Computed values

compound; symmetry; system; functional; remark; result; experimental value
CrNi5; P-62m, no. 189; -; MEAM (force field); -; lowest zone-centre optic mode frequency (negative when imaginary) 150.8 cm⁻¹; -
TiRhAg2; I4/mmm; -; r2SCAN meta-GGA; doubtful; lowest zone-centre optic mode frequency (negative when imaginary) 34.60 cm⁻¹; -
Ta2CSb; P6_3/mmc, no. 194; -; HSE06 hybrid DFT; -; lowest zone-centre optic mode frequency (negative when imaginary) 66.27 cm⁻¹; -
Mg2HfZn3; P4/mmm, no. 123; -; DFT (PBEsol); -; lowest zone-centre optic mode frequency (negative when imaginary) 86.16 cm⁻¹; -
quartz-type germanium(IV) oxide; -; -; DFT-LDA; -; "lowest zone-centre optic mode frequency (negative when imaginary) 122.4 cm⁻¹; orientationally averaged electronic relative permittivity ε_r,∞ 3.329; zero-frequency electronic refractive index (directional average) 1.825; birefringence (n_e − n_o) 0.040"; "refractive index = 1.708 (crystalline, 4-coordinated Ge, at 589 nm, mean over crystal directions if anisotropic), size of the birefringence = 0.04 (hexagonal); GeO2 (P42/mnm): electronic permittivity = 4.1 (in the basal plane)"
Sc2SnO5; Cmc2_1, no. 36; -; DFT (PBEsol); -; "lowest zone-centre optic mode frequency (negative when imaginary) -125.2 cm⁻¹; orientationally averaged electronic relative permittivity ε_r,∞ 5.035; zero-frequency electronic refractive index (directional average) 2.244"; -
wurtzite magnesium selenide; -; +1% (0001) biaxial strain; DFT (PBEsol); -; "lowest zone-centre optic mode frequency (negative when imaginary) 56.21 cm⁻¹; orientationally averaged electronic relative permittivity ε_r,∞ 4.761; zero-frequency electronic refractive index (directional average) 2.182; birefringence (n_e − n_o) 0.034"; "unstrained MgSe (phase not stated): refractive index = 2.44 (at 589 nm); unstrained MgSe (rock-salt, Fm-3m): electronic permittivity = 5.95"
SrLaO4; Cm, no. 8; +1.5% (100) biaxial strain; r2SCAN meta-GGA; -; lowest zone-centre optic mode frequency (negative when imaginary) 97.76 cm⁻¹; -